C2N2S3 (Pnma): calculated and measured properties

Volume
- calculated, HSE06+D3: 20.46 Å³/atom
- calculated, rVV10: 18.74 Å³/atom
- calculated, r²SCAN+rVV10: 18.53 Å³/atom
- calculated, r²SCAN+D4: 19 Å³/atom
- calculated, HSE06+D3(BJ): 18.93 Å³/atom
- calculated, r²SCAN+D3(BJ): 18.81 Å³/atom
- calculated, optPBE-vdW: 19.99 Å³/atom
- expt.: 20.20 Å³/atom (diffraction)